DFT results

| compound | symmetry | case | lab value | functional | remark | theoretical energy gap [eV] |
|---|---|---|---|---|---|---|
| LaY2RhPd2Sn3 | Amm2 | - | - | HSE03 | - | 0.00 |
| scandium monosulfide(11-20) slab | P63/mmc, No. 194 | 9.0 Å film | bulk ScS (Fm-3m): band gap = 0 eV (a metal, no gap) | DFT (r2SCAN) | - | 0.00 |
| AcCdAsO | P4/nmm, No. 129 | - | - | DFT (PBEsol) | - | 0.93 |
| ordered PbSnSe0.5Te1.5 | Cmmm, No. 65 | - | - | DFT (PBEsol) | - | 0.00 |
| SrSiAs2O8(100) slab | C2/m, No. 12 | 3.9 Å film | - | HSEsol | - | 1.12 |
| RhPdO2 delafossite(10-10) slab | - | 4.4 Å film | bulk RhPdO2 (R-3m): band gap = 0 eV (metallic, no gap) | hybrid DFT (HSE06) | - | 0.00 |
| SrAuCuGe2 | I-4m2, No. 119 | - | - | DFT (LDA) | - | 0.00 |
| Ge9C | - | thin film exposing the (010) face, about 8 Å thick, with Si for the outermost Ge | - | DFT (LDA) | doubtful: so small a gap may close between the k-points | 0.03 |